Benchmark for tetragonal TlF (P4/nmm)

Volume: expt.: 21.91 Å³/atom (diffraction) | calculated: HSE06 hybrid DFT 24.13 Å³/atom; r2SCAN meta-GGA 23.47 Å³/atom; rev-vdW-DF2 23.19 Å³/atom